First-principles data

## Sn6Mn3Fe3Sc (P6mm, no. 183), +0.75% (0001) biaxial strain
PBE results
net magnetic moment μ: 1.08 μB per atom

## wolframite-type WNiO4, ferromagnetic
HSE06 results
net magnetic moment μ: 0.33 μB per atom

## Co2Fe (R3m, no. 160)
PBEsol results
net magnetic moment μ: 1.82 μB per atom

## Fe3Al (Fm-3m)
PBEsol results
net magnetic moment μ: 1.49 μB per atom
measured: saturation moment per atom = 1.3 μB

## IrMnBaAs2 (I-4m2, no. 119)
LDA results
remark: doubtful: it relaxed to a cell whose proportions differ from the given one's by over 8%
net magnetic moment μ: 0.12 μB per atom

## NiCo2Ru2 (R3m, no. 160)
LDA results
net magnetic moment μ: 0.66 μB per atom

## PdCoFe2 (P4/mmm, no. 123), -3.6% uniaxial strain parallel to [001]
PBE results
net magnetic moment μ: 1.91 μB per atom

## VHf7 (P-6m2, no. 187), constrained to the Ti7V lattice
BLYP results
net magnetic moment μ: 0.13 μB per atom

## Mo3NbO8 (C222, no. 21)
PBE results
net magnetic moment μ: 0.53 μB per atom

## Ni3Pt (Pm-3m), on the lattice of Ni3Fe
r²SCAN results
remark: doubtful
net magnetic moment μ: 0.65 μB per atom
measured: unstrained Ni3Pt (Cu3Au type, Pm-3m): saturation moment per atom = 0.415 μB (0 K, ordered state)

## VHfSe4 (P-3m1, no. 164), +2% (0001) biaxial strain
r²SCAN results
net magnetic moment μ: 0.19 μB per atom

## Pt3Gd (Pm-3m, no. 221)
PBEsol+U results
net magnetic moment μ: 1.76 μB per atom

## Ni2Pt3CuFe2 (Pmmm, no. 47)
TPSS results
remark: not the ground state
net magnetic moment μ: 1.07 μB per atom

## CoY2SrO5 (Immm, no. 71), ferromagnetic
HSE06 results
net magnetic moment μ: 0.33 μB per atom

## Fe (I4/mmm, no. 139), -1.2% (110) biaxial strain
PBE results
net magnetic moment μ: 0.00 μB per atom
measured: Fe (bct, I4/mmm): saturation moment per atom = 2.2 μB (40 K, 0.8 nm film on MgO(001), Au capped, polarised neutron reflection)

## NiPtCoFe (Pmmm, no. 47), -1% uniaxial strain parallel to [010]
PBEsol results
net magnetic moment μ: 1.38 μB per atom
measured: unstrained Fe0.25Co0.25Ni0.25Pt0.25 (alloy, Fm-3m): saturation moment per atom = 1.464 μB (magnetization isotherm at 50 K)